Computed values

chalcopyrite CuBS₂, (100) biaxial strain, ε_∥ = +1.6%, ε_⊥ = 0
functional: DFT-r2SCAN
strain energy E_s: 5.721 meV/atom
average in-plane stress (tensile positive): 4.128 GPa

Hf₂Ir₅Mn (No. 38)
functional: DFT-PBEsol
mean density of states in a window of roughly ±0.2 eV centred on E_F: 0.728 states/eV per atom
spin polarisation in the vicinity of the Fermi level: -4.74 %
largest local spin magnetic moment μ_spin: 2.910 μB

SrPdH₆ (No. 166)
functional: DSH
theoretical minimum vertical band gap: 4.003 eV
median optical transition energy: 6.636 eV

ZrHfGaC (No. 156), lattice parameters set to ZrNbGaC values
functional: r²SCAN+rVV10
mean density of states in a window of roughly ±0.4 eV centred on E_F: 0.330 states/eV per atom

CrRu3 (Pm-3m), +1.6% uniaxial strain along [001]
functional: DFT-HSE06
theoretical VBM–CBM gap: 0.0 eV

ordered HgS₀.₂Te₀.₈ (No. 44)
functional: DFT-r2SCAN
formation energy from the elements: -0.2 eV per atom

C10H10FeN4O10 (P-1), at 4.5 GPa
functional: rVV10
atomic volume: 8 Å³/atom
observed: C10H10FeN4O10 (P-1) at ambient pressure: volume = 10.39 Å³/atom (298 K, diffraction)

rock-salt lithium bromide
functional: PET-OMAD-S (machine-learned potential)
relative energy vs. the wurtzite polymorph: -16.04 meV/atom

Zr₂Pt₂Se₅Te₃ (No. 156), +1.2% (0001) biaxial strain
functional: r²SCAN+D3(BJ)
mean density of states in a window of roughly ±0.4 eV centred on E_F: 0.294 states/eV per atom
strain energy E_s: 2.998 meV/atom
average in-plane stress (tensile positive): 1.650 GPa

Ni₂Al (No. 62)
functional: SG4
mean density of states in a window of roughly ±0.4 eV centred on E_F: 0.625 states/eV per atom

C₃H₂₀N₄S₁₀ (No. 42)
functional: rVV10
electron effective mass m*: 1.00 m₀

SrPbSn2O6 (I-42m), -1.5% biaxial strain in the (100) plane
functional: WC
electron effective mass m*: 0.41 m₀

HSbTe₂ (No. 12)
functional: rev-vdW-DF2
remark: doubtful: the gap is so narrow that the bands may be crossed or inverted
theoretical VBM–CBM gap: 0.1 eV

LaGaN2 (P3121)
functional: DFT-HSE06
theoretical VBM–CBM gap: 3.8 eV

SeTe (No. 12)
functional: sX-LDA
theoretical VBM–CBM gap: 0.0 eV
observed: Se0.5Te0.5 (alloy, P3121): optical gap = 0.75 eV (approximate, nominal composition, optical absorption)

Sr₂AgBi (No. 123), initially P4/mmm, polymorph 2
functional: rSCAN
mean density of states in a window of roughly ±0.2 eV centred on E_F: 0.300 states/eV per atom
avg. Fermi velocity v_F: 5.412 10⁵ m/s